Computed values

r2SCAN run on Zr₂Co (I4/mcm) finished: formation enthalpy = -0.19 eV/atom; vs experiment: formation enthalpy -79.19 kJ/mol (298 K, direct synthesis calorimetry)
MACE-MPA-0 (machine-learned potential) run on Ca₄Zn₂N₂BiSb (Pm) finished: formation enthalpy = -0.75 eV/atom
optB88-vdW run on Ti₂TaNbC₄ (P4mm), Sc_Ti center (site 1 of 2), substitution level 1/8 finished: mean density of states in a window of roughly ±0.4 eV centred on EF = 0.271 states/eV per atom
AK13 run on BaOsF₆ (R3̄m), Ca_Ba center, substitution level 1/4 finished: total spin magnetic moment of the cell = 8 Bohr magnetons, largest local magnetic moment (spin contribution) = 1.757 Bohr magnetons
HSE06 run on Zr₂PtPdGa₂ (P6̄m2), neutral V_Zr center, supercell of 36 atoms finished: mean density of states in a window of roughly ±0.4 eV centred on EF = 0.525 states/eV per atom
HSE06 run on zircon-type dysprosium orthoarsenate finished: largest local magnetic moment (spin contribution) = 4.940 Bohr magnetons
MGGAC run on beta-LiSn finished: mean density of states in a window of roughly ±0.4 eV centred on EF = 0.229 states/eV per atom
MS-PBEl run on CaLaRh₂ (P4/mmm), neutral Rh_La center, supercell of 32 atoms finished: mean density of states in a window of roughly ±0.4 eV centred on EF = 0.573 states/eV per atom